Calculated properties

HSE run on monoclinic Nb₃MoTe₈ in Pm finished: theoretical energy band gap = 0.16 eV
HSE run on elpasolite Cs2LiLaCl6 in Fm-3m finished: theoretical energy band gap = 6.32 eV
r²SCAN run on orthorhombic BaGe₆ in Cmcm finished: theoretical energy band gap = 0.00 eV
r²SCAN run on orthorhombic Mg₂Pd₃Hg in Cmmm finished: theoretical energy band gap = 0.00 eV
HSE run on monoclinic LaSiF₇ in P2₁/m finished: theoretical energy band gap = 9.64 eV
r²SCAN run on orthorhombic Sc₃ZnN in Cmcm finished: theoretical energy band gap = 0.00 eV
HSE run on Cs2LiAmCl6 in Fm-3m finished: theoretical energy band gap = 2.95 eV
r²SCAN run on NiPd6Zn2 in P42/mnm finished: theoretical energy band gap = 0.00 eV
HSE run on Cs5OsO6 in C2/m finished: theoretical energy band gap = 1.24 eV
r2SCAN+U run on 6H-CsNiF3 in P63/mmc finished: theoretical energy band gap = 4.75 eV
r2SCAN+rVV10 run on double perovskite Cs₂AgAsBr₆ finished: theoretical energy band gap = 0.91 eV
r²SCAN run on hexagonal LaNi₂Ge in P6₃/mmc finished: theoretical energy band gap = 0.00 eV
r²SCAN run on trigonal Sr₃Au₆Ge₂Si in P-3m1 finished: theoretical energy band gap = 0.00 eV
r²SCAN run on rhombohedral Y₃Mn₂Fe₇ in R-3m finished: theoretical energy band gap = 0.00 eV
HSE run on monoclinic BaNiSn in C2/m finished: theoretical energy band gap = 0.00 eV
HSE run on SrBi2TiO6 in R3 finished: theoretical energy band gap = 3.97 eV
r²SCAN run on orthorhombic CuAg₆Au₅ in Immm finished: theoretical energy band gap = 0.00 eV
HSE run on K2CO3 in P63/mmc finished: theoretical energy band gap = 5.23 eV
HSE run on rhombohedral Sc₄HfZr₃N₈ in R-3m finished: theoretical energy band gap = 0.00 eV
HSE run on trigonal LiTlTiF₆ in P312 finished: theoretical energy band gap = 4.90 eV
r²SCAN run on tetragonal MgPt₅Sb in P4/mmm finished: theoretical energy band gap = 0.00 eV
HSE run on monoclinic Fr₂Cd₂O₃ in C2/m finished: theoretical energy band gap = 1.99 eV
r2SCAN+U+rVV10 run on monoclinic Hg₂V₃Br₈ in C2/m finished: theoretical energy band gap = 0.00 eV
r2SCAN+rVV10 run on monoclinic KAgZnCl₄ in P2₁/m finished: theoretical energy band gap = 3.69 eV
HSE run on trigonal LiSrVF₆ in P312 finished: theoretical energy band gap = 3.70 eV
r²SCAN run on orthorhombic YSc₂Ag in Pnma finished: theoretical energy band gap = 0.00 eV
HSE run on rhombohedral NiMnS₃ in R-3 finished: theoretical energy band gap = 0.27 eV
HSE run on orthorhombic KMgGaF₆ in Imma finished: theoretical energy band gap = 7.91 eV
HSE run on orthorhombic LiCrAsO in Pmma finished: theoretical energy band gap = 0.00 eV
GW (G0W0 from r2SCAN) run on orthorhombic ZnAs in Pbca finished: theoretical energy band gap = 0.88 eV [experiment: band gap = 0.9 eV (diffuse reflectance)]
r²SCAN run on orthorhombic Ca₃Mg in Cmcm finished: theoretical energy band gap = 0.00 eV
r²SCAN run on monoclinic LiRhF₅ in C2/c finished: theoretical energy band gap = 0.66 eV